Computed values

## VCrO2Cl2 in Pmm2
r2SCAN+rVV10 results
net moment: 0.83 μB/atom

## CuPt-ordered In0.5Al0.5P(11-20), 12.1 Å film
DFT-PBE results
computed smallest direct gap: 1.597 eV
experiment: In0.5Al0.5P (alloy, F-43m): smallest direct gap 2.69 eV (film, 5 K)

## 1T-HfS2 in P-3m1, sheet, 3 layers
optB86b-vdW results
electron affinity: 5.37 eV

## Rb2O6IBr in R3m
DFT-PBEsol results
mean electronic relative permittivity: 3.322
long-wavelength refractive index (mean over directions): 1.823
birefringence (extraordinary less ordinary index): -0.144

## MoGe2 (molybdenum digermanide) in Pnma, (001) face, 8.5 Å film
DFT-PBEsol results
density of states within about 0.2 eV of the Fermi level: 0.491 states/eV per atom

## Sn2SiGe3 in P3m1
DFT-PBEsol results
lattice constant a: 4.178 Å
lattice constant c: 20.69 Å

## EuGe2-type calcium disilicide(11-20) in P-3m1, 9.7 Å film
DFT-PBE results
surface energy: 0.80 J/m2

## wurtzite mercuric telluride(10-10), 16.0 Å film
revPBE results
ionization energy: 4.72 eV
experiment: HgTe (F-43m): ionisation energy 5.5 eV (photoelectric threshold)

## ZrTaTe4 in P-3m1
DFT-r2SCAN results
density of states within about 0.4 eV of the Fermi level: 0.447 states/eV per atom

## ordered Zr0.25Ti0.75N in Pm-3m, substitutional molybdenum on the zirconium site, 1 in 4
DFT-r2SCAN results
lattice constant a: 4.327 Å
mean distance from the doped site to its 6 nearest neighbours: 2.150 Å
change in volume per atom: -1.514 %

## TaSiC2 in R3m, (11-20) surface, 8.0 Å film
DFT-PBEsol results
work function: 4.18 eV

## MoSSe in P-3m1, two-dimensional crystal, 3 layers
optB88-vdW results
computed smallest direct gap: 1.612 eV

## TiIrO4 in P-421m, neutral titanium monovacancy, 24-atom cell
DFT-r2SCAN results
density of states within about 0.4 eV of the Fermi level: 0.541 states/eV per atom

## MoSi4C5 in P3m1
GFN1-xTB (tight binding) results
remark: doubtful: the average over energy may be far from the value at the Fermi level itself, and can even change the other way
density of states within about 0.4 eV of the Fermi level: 0.311 states/eV per atom

## Ta2WSi6, slab model of the (001) surface, about 13 Å thick ({0001} on the underlying hexagonal axes), with V for the outermost Ta
revPBE results
density of states within about 0.2 eV of the Fermi level: 0.554 states/eV per atom
spin polarisation near the Fermi level: -17.19 %
largest spin moment on one atom: 1.052 μB

## ordered Mg0.5Zn0.5O in P3m1, neutral magnesium on the zinc site, 36-atom cell, from the pure elements
DFT-PBEsol results
defect formation energy: -2.37 eV